ZnAl2Se4 (space group I-4) by DD-r2SCANH -> theoretical smallest valence-to-conduction band gap at the same k-point 3.761 eV; vs measured: band gap 3.52 eV (13 K, optical energy gap)
orthorhombic PtGe, (100) biaxial strain, ε = -1.5% by r²SCAN -> mean atomic volume 16.2 Å3/atom; vs measured: unstrained PtGe (Pnma): volume 16.14 Å³/atom (diffraction)
SnGeO4 (space group I41md) by DD-RSH-CAM -> theoretical band gap Eg 4.55 eV
YAg2Al (space group Fm-3m, No. 225) by GGA-PBEsol -> electrical resistivity at 300 K 28.0 μΩ cm
Ta5Au (space group Cmmm) by HSE -> theoretical band gap Eg 0.00 eV
Ca2Ga2O5 (space group Fmmm, No. 69) by r²SCAN -> electron effective mass 0.34 mₑ
ThCdNAs (space group R-3m) by revPBE0+SOC (remark: without LO-TO splitting) -> top zone-centre optical mode 550 cm⁻¹
Zr2Ni2GaSb (space group I-42d) by PET-OMat-S (machine-learned potential) -> K0 121 GPa
Zr2GaSb3 (space group P-4m2, No. 115) by PET-OMAD-S (machine-learned potential) (remark: without LO-TO splitting) -> top zone-centre optical mode 203 cm⁻¹
CdCuSi (space group F-43m) by HISS+SOC -> theoretical band gap Eg 0.00 eV
Al2CO (space group R-3m, No. 166) by r²SCAN -> electron effective mass 0.31 mₑ
BaBO3 (space group P1, No. 1), at 1.5 GPa by HISS -> mean atomic volume 15.2 Å3/atom